Simulation summary

At the r2SCAN meta-GGA level, the (001) surface of HfTa2Si6 (C222) (6.6 Å film) shows a surface energy γ of 2.49 J/m2.
According to SevenNet-l3i5+D3(BJ) (machine-learned potential), ordered SrSe0.5S0.5 (P4/mmm) has a ΔE_mix vs. Fm-3m SrS and Fm-3m SrSe of 13.14 meV atom⁻¹.
According to vdW-DF-cx, a nitrogen-on-oxygen substitution (N_O) (next to 2 Ru) in RuTiSr2O6 (P4/mmm) (x_N = 8.33%) has a density of states within about 0.4 eV of the Fermi energy of 0.155 states/eV per atom.
According to AM05, Li8Na4HgPb3 (Pm-3m) (remark: doubtful: it includes the strain energy of another functional's geometry) has a formation energy of -0.23 eV per atom.
At the LAK level, the (0 1 0) HgP4 surface (P21/c) (t_film = 15.6 Å) shows an E_vac − E_CBM of 4.33 eV.
According to BLYP, α′-InAg3 (remark: doubtful: it includes the strain energy of another functional's geometry) has a formation energy of 0.05 eV per atom.
According to GGA-PBE, the (010) surface of Co3NiCu (Imm2) (3.5 Å film) has a WF of 4.69 eV.
At the GGA-PBE level, the (11-20) Mg2BaP2 surface (P-3m1) (t_film = 13.2 Å) shows an E_vac − E_VBM of 4.05 eV.
At the r2SCAN meta-GGA level, the (0 1 0) WSiGe surface (Pmmn) (t_film = 12.1 Å) shows a density of states within about 0.2 eV of the Fermi energy of 0.541 states/eV per atom.
According to SevenNet-l3i5 (machine-learned potential), In2CO (P3m1) has a C44 of 41.54 GPa.
At the r2SCAN meta-GGA level, a germanium-on-aluminum substitution (Ge_Al) (site 2 of 2) in AlLaO3 (Cmcm) (1 out of 6) shows a net spin magnetisation per cell of 0.999 μB and a largest local spin magnetic moment μ_spin of 0.275 μB.
According to GGA-PBE, the (1 1 0) AlAuMn2 surface (Pmmm) (t_film = 4.5 Å) has a net spin moment of 1.84 μ_B/atom.
At the GGA-PBE level, a sheet of TaWS4 (C2/m) (1 layer) shows a density of states within about 0.2 eV of the Fermi energy of 0.419 states/eV per atom.
According to HSE06 hybrid DFT, the (11-20) ordered Cd0.5Hg0.5S surface (R3m) (t_film = 6.3 Å) has a calculated band gap of 2.17 eV.
According to rev-vdW-DF2, a neutral native fluorine interstitial (F_i) in PtLiF6 (R-3) (32 atoms per supercell, pure elements as reference) (remark: doubtful: it includes the strain energy of another functional's geometry) has a defect formation enthalpy ΔH_f of 1.22 eV.
At the r2SCAN meta-GGA level, Cl substituting for O (next to 1 Ge and 2 Sn) in SnGeO4 (P2/c) (1 in 16) shows a calculated width of the largest electronic gap close to E_F of 1.471 eV and a calculated energy gap between occupied and unoccupied states of 0.000 eV.
According to WC, the (0 1 0) PdFe3 surface (Cmmm) (t_film = 6.3 Å) has a WF of 4.68 eV.
According to r2SCAN meta-GGA, Au7Cu (Fm-3m) has a length of lattice vector a of 8.153 angstrom.
According to r2SCAN meta-GGA, the (0 1 0) CoLiF4 surface (P21/c) (t_film = 9.6 Å) (remark: not the ground state) has a surface energy γ of 0.55 J/m2.
At the PW91 level, a fluorine-on-oxygen substitution (F_O) in rutile GeO2 (P42/mnm) (doped with 25% fluorine and biaxially strained by -1.6% in the (001) plane) shows a calculated energy gap between occupied and unoccupied states of 0.000 eV.
At the GGA-PBE level, a neutral hafnium-site vacancy (V_Hf) in HfO2 (Pbca) (24-site supercell, μ_O at the O-rich limit) (remark: doubtful) shows a defect formation enthalpy ΔH_f of 6.32 eV.
According to GGA-PBE, the (1 0 0) Ag2BaAs2 surface (I4/mmm) (t_film = 6.7 Å) has a calculated band gap of 0.00 eV.
According to r2SCAN meta-GGA, TiLi (Pm-3m) has a density of states within about 0.4 eV of the Fermi energy of 0.815 states/eV per atom, a spin polarization ratio near the Fermi energy of -12.93 % and a largest local spin magnetic moment μ_spin of 0.813 μB.
According to SevenNet-0 (machine-learned potential), the (11-20) surface of ZrSiC2 (R3m) (8.2 Å film) has a surface energy γ of 1.62 J/m2.
According to DFT-LDA, the (1 1 0) zinc-blende ZnO surface (t_film = 9.7 Å) has an E_vac − E_CBM of 5.16 eV. In the lab, ZnO (wurtzite, P63mc) shows an electron affinity of 4.35 eV.
At the GGA-PBE level, a tin-on-silicon substitution (Sn_Si) in SiMoN2 (P3m1) (x_Sn = 11.1%) shows a length of lattice vector a of 2.938 angstrom, a unit-cell parameter c of 5.825 angstrom, a mean distance between the dopant and its 4 nearest neighbours of 2.069 angstrom and a relative variation of the volume per atom of 2.984 %.
At the DFT-LDA level, the (0001) surface of β-Si3N4 (P63/m) (4.4 Å film) shows an E_vac − E_CBM of 4.86 eV. In the lab, Si3N4 (amorphous) shows an electron affinity of 2 eV.
At the AM05 level, Pd4SiGe3 (Pm) shows a density of states within about 0.4 eV of the Fermi energy of 0.273 states/eV per atom.
According to GGA-PBE, an ultrathin sheet of 1T-TaS2 (1-layer-thick film) has a WF of 5.05 eV. Experimentally, TaS2 (P-3m1) has a work function of 5.2 eV.
At the r2SCAN meta-GGA level, ordered In0.8Al0.2Sb (Cm) shows a length of lattice vector a of 7.922 angstrom, a length of lattice vector b of 4.595 angstrom, a unit-cell parameter c of 18.86 angstrom, a mass per unit volume of 5.349 g/cm^3, a nearest-neighbor distance averaged over all atoms of 2.782 angstrom and a mean bond length at the In site for 4-fold coordination of 2.823 angstrom.
At the r2SCAN meta-GGA level, a neutral native cobalt interstitial (Co_i) in skutterudite CoAs3 (32-atom simulation cell) shows a net spin magnetisation per cell of 0.996 μB and a largest local spin magnetic moment μ_spin of 0.836 μB.
At the PBE+D3(BJ) level, an ultrathin sheet of WTaSe4 (Pmmn) (layer count 2) shows a WF of 5.32 eV.